Ni (space group Fm-3m)
functional: PBE
C12: 160.1 GPa
C44: 132.8 GPa
maximum local spin moment: 0.661 μ_B
Voigt-Reuss-Hill Poisson ratio ν_VRH: 0.292
longitudinal wave velocity of the polycrystalline aggregate: 6.062 km/s
transverse elastic wave velocity in the polycrystal: 3.285 km/s
experimental value: C12 = 147 GPa (cubic, single crystal, 298 K), C44 = 123.5 GPa (10 MHz pulse-echo), ordered moment = 0.6 μB (fcc, for Ni, 0 K, neutron diffraction), Poisson's ratio = 0.306 (hard temper), longitudinal speed of sound = 5.81 km/s (298 K), transverse speed of sound = 3105 m/s (fcc, polycrystal)